Calculations on a pair made of a vacancy on the Ga sublattice and a Ca-for-Ga substitution (V_{Ga}–Ca_{Ga}) in wurtzite gallium nitride (space group P6_3mc) with HSE06 hybrid DFT (remark: Ca_Ga–v_Ga(+1) can rearrange into a lower defect; the host may rearrange around Ca_Ga–v_Ga(+1); Ca_Ga–v_Ga can rearrange into a lower defect) yield a total spin moment for q = +1 of 1 μB. Calculations on a (001)-oriented surface of orthorhombic lanthanum borate (space group Pnma) (O termination above La) with r2SCAN meta-GGA yield a surface energy per unit area of 1.1 J m⁻². Calculations on a vacancy on the Se sublattice (V_{Se}) in tetragonal AgAl2CuSe4 (space group I-42m) with r²SCAN with HSE06 band edges yield a number of unpaired electrons (q = +2) of 0.00, a number of unpaired electrons (q = 0) of 0.00 and a number of unpaired electrons (q = -1) of 1. Calculations on a (101)-oriented surface of scheelite-type yttrium orthovanadate (space group I4_1/a) (Y termination above O, from the bulk band edges) with r2SCAN meta-GGA yield an E_vac − E_VBM of 6.1 eV. With r²SCAN+rVV10, we obtain for a (001)-oriented surface of tetragonal Al2AsBi (space group I-42d) (half a layer of Al termination above BiAs) a lowest empty surface level below the bottom of the conduction band of 0.33 eV and an average surface stress (fxx + fyy)/2 (positive in tension) of 0.3 N/m. With HSE06 hybrid DFT, we obtain for Si on the Ga site (Si_{Ga}) in monoclinic Ga4O8Si (space group C2/m) (on the 4i (0.46, 0, 0.28) site) a (1+/0) charge transition level above the VBM of 4.55 eV and a (1+/0) charge transition level below the CBM of 0.04 eV. Calculations on a native Si interstitial (Si_{i}) in monoclinic Al4O8Si (space group C2/m) with DD-RSH-CAM yield a (1-/2-) charge transition level above the VBM of 8.55 eV and a (1-/2-) charge transition level below the CBM of 0.34 eV. Calculations on a randomly substituted solid solution of W0.476Mo0.524Si2 (space group I4/mmm) with r2SCAN meta-GGA yield an atomic volume of 13 A^3/atom. With HSE06 hybrid DFT, we obtain for a vacancy on the Zn sublattice (V_{Zn}) in cubic Mg3Te4Zn (space group P-43m) a (1-/2-) charge transition level above the VBM of 0.99 eV and a (1-/2-) charge transition level below the CBM of 1.83 eV. Calculations on a (131)-oriented surface of orthorhombic Ge2LaPd (space group Cmcm) (Pd termination above Ge) with r2SCAN meta-GGA yield a surface energy per unit area of 0.9 J m⁻². With PBE0, we obtain for a pair made of a Ti-for-Hf substitution and a Sr-for-Hf substitution (Ti_{Hf}–Sr_{Hf}) in orthorhombic hafnium oxide (space group Pca2_1) (remark: the host may rearrange around Sr_Hf–Ti_Hf(0)) an Eb ((Sr_{Hf}–Ti_{Hf})^{0} from Sr_{Hf}^{0} + Ti_{Hf}^{0}, energy cost of separating the pair) of 0.74 eV. With r²SCAN+rVV10, we obtain for rhombohedral Cd4Se3Te (space group R3m) a computed direct band gap with SOC of 0.22 eV. With r²SCAN+rVV10 with HSE06 band edges, we obtain for N on O's site in C16H13ClO2S (space group P-1) (site 2i at 0.16 0.33 0.49) a (0/1-) charge transition level above the VBM of 1.50 eV and a (0/1-) charge transition level below the CBM of 1.98 eV. With r2SCAN meta-GGA, we obtain for a (100)-oriented surface of orthorhombic cesium chromate (space group Pnma) (Cs termination above 2 O, O, Cr and O) an energy of occupied surface states above the valence band maximum of 0.63 eV and an average surface stress (fxx + fyy)/2 (positive in tension) of 0.2 N/m. Calculations on a pair made of a S-for-N substitution and a C-for-B substitution (S_{N}–C_{B}) in cubic boron nitride with PBE0 (remark: C_B–S_N(0) can rearrange into a lower defect; C_B–S_N(-2) can rearrange into a lower defect; C_B–S_N(-2) has rearranged away from the named sites; C_B–S_N can rearrange into a lower defect) yield a (0/2-) charge transition level above the VBM of 6.01 eV. With r2SCAN meta-GGA, we obtain for a (001)-oriented surface of orthorhombic Ir4Mn3Ni (space group Pmmm) (MnIr termination above MnIr and MnIr) a workfunction of 4.8 eV. With r²SCAN+rVV10, we obtain for a small hole polaron in monoclinic Ag2HgSSnTe3 (space group Cm) (remark: no self-trapped carrier was found) an energy gain upon self-trapping of 0.00 eV. Calculations on a (110)-oriented surface of cubic europium hexaboride (space group Pm-3m) (EuB2 termination above 2 B and, on the other side, 2 B termination above 2 B) with r2SCAN meta-GGA yield a mean specific surface energy of 2.63 J m⁻² and an isotropic part of the mean tensile surface stress of 0.8 N/m. With r²SCAN with HSE06 band edges, we obtain for Te on Sb's site in La3Cu3Sb4 (space group I-43d) a (1+/0) charge transition level above the VBM of 0.53 eV and a (1+/0) charge transition level below the CBM of 0.01 eV. Calculations on N migration by the vacancy mechanism in Si (space group Fd-3m) (diamond-cubic, on Si's site, paired with a vacancy of Si, charge -1, unpaired electrons: 2) with r2SCAN meta-GGA yield a migration barrier in all three dimensions of 2.84 eV and a maximum saddle-point energy of jumps in which the solute moves of 2.84 eV. Calculations on y-yttrium disilicate with r2SCAN meta-GGA yield an atomic volume of 13 A^3/atom. Experiment gives it a volume of 12.79 Å³/atom (diffraction). Calculations on N on Te's site in HgZn2Te3 (space group Cc) (site 4a at 0.13 0.26 0.87) with HSE06 hybrid DFT yield a (0/1-) charge transition level above the VBM of 0.03 eV and a (0/1-) charge transition level below the CBM of 1.41 eV. With r²SCAN+rVV10, we obtain for monoclinic IrSe6Ti2 (space group C2/m) a monolayer thickness between outermost atomic centers of 3.25 Å, a basal spacing of the crystal of 6.32 Å and a minimum interlayer atom–atom distance of 3.69 Å. Calculations on a vacancy on the Li sublattice (V_{Li}) in triclinic lithium ditungstate (space group P-1) (on the 2i (0.31, 0.24, 0.4) site) with r²SCAN with HSE06 band edges yield an E_ZPL (electron capture, initial charge 0) of 3.73 eV, a reorganization energy for electron capture by the q = 0 defect of 1.25 eV, a mean phonon energy of the q → q − 1 electron-capture transition with q = 0 of 60 meV, a lower bound on the Huang–Rhys factor S for electron capture in charge state 0 of 20.7, a classical electron capture barrier for charge state 0 of 1.23 eV and a photoluminescence peak energy for radiative recombination of a conduction-band electron with the defect in charge state 0 of 2.48 eV. Calculations on a (001)-oriented surface of monoclinic Ag2CuF7Fe (space group C2/c) (half a layer of F termination above F and F, from the bulk band edges) with HSE06 hybrid DFT yield an E_vac − E_VBM of 7.9 eV. Calculations on Ge on Ga's site next to S on O's site in beta-Ga2O3 (space group C2/m) with HSE06 hybrid DFT yield a (3+/1+) charge transition level above the VBM of 1.13 eV and a (3+/1+) charge transition level below the CBM of 3.05 eV. Calculations on the (100) surface of SrGe(PO4)2 (space group C2/m) (ending in O over O and P) with r2SCAN meta-GGA yield an energy of occupied surface states above the valence band maximum of 1.34 eV, a lowest empty surface level below the bottom of the conduction band of 0.74 eV and an average surface stress (fxx + fyy)/2 (positive in tension) of 1.3 N/m. Calculations on a (111)-oriented surface of L12 Pd3Y (space group Pm-3m) (Pd3Y termination above Pd3Y) with r2SCAN meta-GGA yield a workfunction of 4.0 eV. With r2SCAN meta-GGA, we obtain for a (22-1)-oriented surface of monoclinic potassium yttrium tungstate (space group C2/c) (half a layer of O termination above O, KWO, half a layer of O and YO, from the bulk band edges) an E_vac − E_VBM of 7.9 eV. With r2SCAN meta-GGA, we obtain for a (001)-oriented surface of tetragonal calcium carbide (space group I4/mmm) (C termination above Ca, from the bulk band edges) an E_vac − E_VBM of 6.2 eV. With r2SCAN meta-GGA, we obtain for a (110)-oriented surface of tetragonal Al3C4Y5 (space group P4/mbm) (Al termination above C and, on the other side, Y2C termination above 2 Al) a mean specific surface energy of 1.41 J m⁻² and an isotropic part of the mean tensile surface stress of 1.4 N/m. With r2SCAN meta-GGA, we obtain for the (102) surface of BiCu3Se4 (space group I-42m) (ending in Se over BiCu3Se2) an average surface stress (fxx + fyy)/2 (positive in tension) of 0.4 N/m.